Simulation summary

DFT (r2SCAN) run on orthorhombic Zr3RhN (Cmcm, No. 63) finished: average DOS within approximately ±0.2 eV of the Fermi level = 0.542 states/eV per atom
PBEsol+D3(BJ) run on monoclinic CuBSSe (Cc, No. 9), (010)-oriented surface, 10.8 Å film finished: electron affinity χ = 3.95 eV
PBEsol+U run on orthorhombic UO3 (P2_12_12_1, No. 19), (100)-oriented surface, 5.2 Å film finished: E_surf = 0.45 J m-2
rev-vdW-DF2 run on trigonal HfZr3STe7 (P3m1, No. 156), lutetium incorporated on the hafnium sublattice, 1 in 4 finished: average DOS within approximately ±0.4 eV of the Fermi level = 0.259 states/eV per atom
DFT (LDA) run on monoclinic IrCo7Ni2 (C2/m, No. 12), (100)-oriented surface, 6.2 Å film (remark: doubtful: it includes the strain energy of another functional's geometry) finished: E_surf = 3.57 J m-2
DFT (PBEsol) run on orthorhombic Ti2Pd3 (Cmcm, No. 63), (110)-oriented surface, 13.3 Å film finished: E_surf = 1.96 J m-2
hybrid DFT (HSE06) run on Cu2MoSe4 (P-42m), sheet, 2 layers finished: electron affinity χ = 4.21 eV
DFT (PBEsol) run on orthorhombic Ta5WMo6 (Immm, No. 71) finished: formation energy from the elements = -0.18 eV per atom
HISS run on monoclinic Ni4Au2CuAg2 (C2/m, No. 12) finished: average DOS within approximately ±0.4 eV of the Fermi level = 0.219 states/eV per atom, spin polarization near the Fermi level = -6.94 %, largest atomic spin magnetic moment = 0.982 μB
SevenNet-l3i5 (machine-learned potential) run on MgTiIrGa (F-43m), Ta substituting for Ti, 1 in 16 finished: substitution energy E_sub = 0.72 eV
SOGGA run on Rb2NiS2, (010)-cut slab, about 11 Å thick (on the ordered crystal's own axes), with Te for the outermost S finished: work function = 3.66 eV
hybrid DFT (HSE06) run on cubic LaScGa2 (Fm-3m, No. 225), (110)-oriented surface, 12.5 Å film finished: calculated bandgap energy = 0.00 eV
PBEsol+DMFT run on cubic CrIr7 (Fm-3m, No. 225) finished: long-time d-shell moment in the paramagnet (maximum over sites) = 1.250 μB, largest equal-time local magnetic moment of any d shell = 2.406 μB
DFT (LDA) run on tetragonal In5Sn3 (P4/mmm, No. 123) finished: average DOS within approximately ±0.4 eV of the Fermi level = 0.473 states/eV per atom
MACE-MPA-0 (machine-learned potential) run on orthorhombic PbSbO2I (Cmcm, No. 63) finished: B_0 = 39 GPa
hybrid DFT (HSE06) run on cotunnite PbCl2 (Pnma), (001) surface, 14.9 Å film finished: calculated bandgap energy = 3.85 eV; vs observed: PbCl2 (Pnma): band gap = 4.86 eV (probably a direct gap, at an unstated temperature, from optical spectra, on microcrystals embedded in NaCl)
MACE-MPA-0 (machine-learned potential) run on triclinic W4Mo4SeSTe14 (P1, No. 1) (remark: doubtful: it includes the strain energy of another functional's geometry) finished: formation energy referenced to the Cm phases of W2Mo2SeTe7 and W2Mo2STe7 = 0.163 meV/atom
DFT (r2SCAN) run on cubic Au4Al (P2_13, No. 198), (001)-oriented surface, 3.5 Å film finished: mean NN distance = 2.582 angstrom, slab thickness between the outermost nuclei = 3.282 angstrom, minimum distance between any two atoms = 2.571 angstrom
r2SCAN+rVV10 run on monoclinic Ni5Ga6 (C2/m, No. 12), neutral vacant nickel site (site 2 of 3), 33-atom cell, Ni-rich finished: formation energy = 0.66 eV
SOGGA run on tetragonal Ag2CuTiS4 (I-42m, No. 121), neutral vacant silver site, 40-atom cell, from the pure elements (remark: doubtful: it includes the strain energy of another functional's geometry) finished: formation energy = 1.25 eV
HISS run on rhombohedral PdNi3Ga3Al (R3, No. 146), neutral interstitial carbon atom, 32-atom cell finished: average DOS within approximately ±0.4 eV of the Fermi level = 0.155 states/eV per atom
hybrid DFT (HSE06) run on HfZrIn2N4 (Imma) (remark: doubtful: it includes the strain energy of another functional's geometry) finished: formation energy referenced to the P4/nmm phases of HfInN2 and ZrInN2 = -2.415 meV/atom
DFT (r2SCAN) run on YbNi2Ge2 (I4/mmm), (100) surface, 4.0 Å film (remark: doubtful) finished: average DOS within approximately ±0.2 eV of the Fermi level = 1.440 states/eV per atom
M06-SX run on Mg2Zn4S5Se (Cm), Ga substituting for Zn (site 2 of 4), 1 in 12 (remark: doubtful) finished: net spin magnetisation per cell = 1 μB